First-principles data

ordered PbSe<sub>0.5</sub>S<sub>0.5</sub> (space group P4/mmm)
functional: PET-OMAD-S (machine-learned potential)
formation energy from the elements: -0.53 eV/atom

Be<sub>3</sub>MgSeTe<sub>3</sub> (space group R3m)
functional: SG4
orientationally averaged effective hole mass (harmonic average): 0.357 m₀

Mg<sub>4</sub>KAs<sub>3</sub> (space group P4/mmm)
functional: PET-OMat-S (machine-learned potential)
formation energy from the elements: -0.63 eV/atom

Mo3WTe8 (space group Imm2), -2.4% uniaxial strain along [100]
functional: LDA
remark: doubtful
electron effective mass m*: 0.43 m₀

B19 TiAu (space group Pmma), +0.75% uniaxial strain along [010]
functional: r2SCAN
d<sub>max</sub> from Au to its first coordination shell: 3.006 angstrom
mean strain normal to the load axis: -0.240 %

As<sub>2</sub>S<sub>2</sub>Se (space group R-3m)
functional: HSE06+D3
theoretical VBM–CBM gap: 1.26 eV
experimental value: As2S2Se (amorphous): optical gap 2.1 eV

CoRu<sub>7</sub> (space group R-3m)
functional: r2SCAN
density of states within about 0.2 eV of the Fermi energy: 1.182 states/eV per atom
spin polarization near E<sub>F</sub>: 14.33 %
maximum site-projected spin moment: 2.155 μ_B

Ge<sub>7</sub>Si<sub>5</sub> (space group Pm)
functional: r2SCAN
lattice constant a: 5.560 angstrom
cell parameter along the b axis: 3.940 angstrom
unit cell dimension c: 11.83 angstrom
mass density: 4.158 g/cm³
average nearest-neighbor distance ⟨d<sub>NN</sub>⟩: 2.390 angstrom
β angle of the conventional unit cell: 90.00 °

layered perovskite strontium pyroniobate (space group Cmc2<sub>1</sub>), -1.5% biaxial strain in the (001) plane
functional: r2SCAN
lattice constant a: 3.905 angstrom
cell parameter along the b axis: 26.50 angstrom
unit cell dimension c: 5.823 angstrom
mass density: 5.214 g/cm³
average nearest-neighbor distance ⟨d<sub>NN</sub>⟩: 2.003 angstrom
shortest center-to-vertex distance in the O coordination polyhedron: 1.812 angstrom
experimental value: Sr2Nb2O7 (Cmc21): a = 3.933, b = 26.726, c = 5.683 Å (on the paper's own axes); unstrained Sr2Nb2O7 (Cmc21): density 5.206 g/cm³ (from XRD lattice parameters)

GaNi<sub>2</sub>PtSc<sub>4</sub> (space group R-3m)
functional: HSEsol
theoretical VBM–CBM gap: 0.00 eV

Zr<sub>4</sub>SSe<sub>6</sub>Te (space group P3m1)
functional: r2SCAN+D3(BJ)
cell volume per atom: 25.8 Å³ per atom

Hg2Tl4SeO (space group P2/m)
functional: PBEsol
remark: without LO-TO splitting
highest optical phonon frequency at Γ: 202 cm-1